## 3R-MoS₂ (R3m), biaxially strained by +0.75% in the (0001) plane
MACE-MPA-0+D3(BJ) (machine-learned potential) results
volume: 17.7 Å³/atom
observed: unstrained MoS2 (R3m): volume 17.61 Å³/atom (diffraction)

## CdZn₄S₄Se (R3m)
DFT-PBEsol results
volume: 20.9 Å³/atom

## LiC (Fm3̄m)
PET-OMat-S (machine-learned potential) results
energy relative to the Immm phase: 1942 meV atom⁻¹

## Sr₂NbTiO₆ (P4/mmm)
SevenNet-l3i5 (machine-learned potential) results
K0: 163 GPa

## Bi2FeAlO6 (R3)
DFT-PBE results
remark: doubtful
directionally averaged hole effective mass (harmonic mean): 4.934 m0

## tetragonal LaOF (P4/nmm)
DFT-PBEsol results
computed band-gap energy: 4.37 eV

## HfZrGe₂O₈ (I4̄), biaxially strained by +0.75% in the (001) plane
DFT-PBEsol results
volume: 10.4 Å³/atom

## NaScMn4As4 (C2/m), +1% biaxial strain in the (010) plane
DFT-PBEsol results
density of states within about 0.2 eV of the Fermi energy: 0.627 states/eV per atom
degree of spin polarisation around EF: -22.65 %
maximum local spin moment: 1.943 Bohr magnetons
strain energy per atom: 1.076 meV atom⁻¹
mean in-plane stress σ∥ (positive = tensile): 0.972 GPa

## CdSiO₃ (Imm2)
DFT-PBEsol results
CBM effective mass: 0.28 m0

## Al₄TeSeS₂ (P3m1), uniaxial [11̄00] strain of +1.5%
PBE+D3(BJ) results
strain energy per atom: 1.364 meV atom⁻¹
stress along the uniaxial loading direction (positive for tension): 1.285 GPa

## β-GaN, biaxially strained by +2% in the (001) plane
HSE06@PBE results
computed band-gap energy: 2.76 eV
observed: unstrained GaN (sphalerite, F-43m): band gap 3.27 eV

## Hf₅S₇Se₃ (P3m1)
optB88-vdW results
remark: doubtful: the gap is so narrow that the bands may be inverted
directionally averaged hole effective mass (harmonic mean): 0.261 m0

## LuCu6Al6 (Immm)
DFT-PBE results
computed band-gap energy: 0.00 eV

## HfZr₂TiSe₈ (Amm2)
DFT-PBE results
CBM effective mass: 5.23 m0

## IrCoNi₂Si₄ (Pm), biaxially strained by -2.4% in the (001) plane
DFT-PBEsol results
volume: 12.1 Å³/atom

## Ti₂CdP₂ (P4mm), at 10 GPa
DFT-PBEsol results
volume: 18.2 Å³/atom

## GaAlNAs (P3m1)
DFT-PBEsol results
density of states within about 0.2 eV of the Fermi energy: 0.150 states/eV per atom

## PtSn₂Nb₂S₁₀ (Cm), [001]–[010] shear strain: +4.5%
PBE+D3(BJ) results
remark: doubtful: the cells may differ in a second way, such as a distortion that only some of them made, so their differences needn't come from the stated change
strain energy per atom: 3.115 meV atom⁻¹
shear stress τ: 1.443 GPa

## Li₃Ru₃PdO₈ (R3̄m), keeping the Li₃Fe₃PdO₈ lattice
DFT (r2SCAN) results
net magnetic moment μ: 0.20 Bohr magnetons per atom

## Zr₄CoIr₃Sb₄ (P4̄3m)
DFT (LDA) results
computed Eg^dir: 1.347 eV

## InGaAsSb (Pmm2), biaxially strained by -1.2% in the (100) plane
PET-MAD-S 1.6 (machine-learned potential) results
strain energy per atom: 2.874 meV atom⁻¹
mean in-plane stress σ∥ (positive = tensile): -1.331 GPa

## SnSi₃O₈ (P3)
DFT (LDA) results
remark: doubtful: it includes the strain energy of another functional's geometry
E_form: -2.63 eV/atom

## Nb₂WCN₂ (P3m1), uniaxial [0001] strain of -1.6%
SevenNet-0 (machine-learned potential) results
strain energy per atom: 3.988 meV atom⁻¹
stress along the uniaxial loading direction (positive for tension): -7.171 GPa

## Mg₂CdZnSe₄ (P4/mmm), biaxially strained by -1.5% in the (110) plane
SevenNet-0 (machine-learned potential) results
strain energy per atom: 3.563 meV atom⁻¹
mean in-plane stress σ∥ (positive = tensile): -1.792 GPa